hexagonal GaInS2 (P63mc), using the InGaSe2 cell parameters
functional: GW (G0W0@PBE)
calculated smallest direct gap: 1.241 eV

hcp Co (P63/mmc)
functional: PBEsol
volume: 10 Å³ per atom
expt.: volume = 11.08 Å³/atom (diffraction)

trigonal W2SeTe3 (P3m1), +2.4% (0001) biaxial strain
functional: rVV10
remark: without LO-TO splitting
top optical phonon: 250 cm⁻¹

MoTiSe2Te2, two-dimensional crystal
functional: HSE03
remark: doubtful: this k-mesh is coarse for a metal
work function: 4.8 eV

orthorhombic SiGe (Imm2), +1% biaxial strain in (010), no Poisson relaxation
functional: vdW-DF2
calculated band gap: 0.7 eV
expt.: Si0.5Ge0.5 (alloy, amorphous): optical gap = 1.43 eV (film, hydrogenated a-Si,Ge:H, about 50 at.% Ge, magnetron sputtered, Tauc plot)

orthorhombic Pt4GeSi3 (Pmc21), +1% uniaxial strain parallel to [010]
functional: r2SCAN
lattice constant a: 3.608 Å
lattice constant b: 12.16 Å
lattice constant c: 5.652 Å
density: 12.55 g/cm³
mean distance to the nearest neighbour: 2.431 Å
shortest distance from Ge to its first shell of neighbours: 2.491 Å

hexagonal HfSiC2 (P63mc)
functional: PBEsol
bulk modulus: 174 GPa

rock-salt ScN (Fm-3m), -1% biaxial strain in the (001) plane
functional: PBEsol
calculated band gap: 0.0 eV
expt.: unstrained ScN (Fm-3m): band gap = 0.9 eV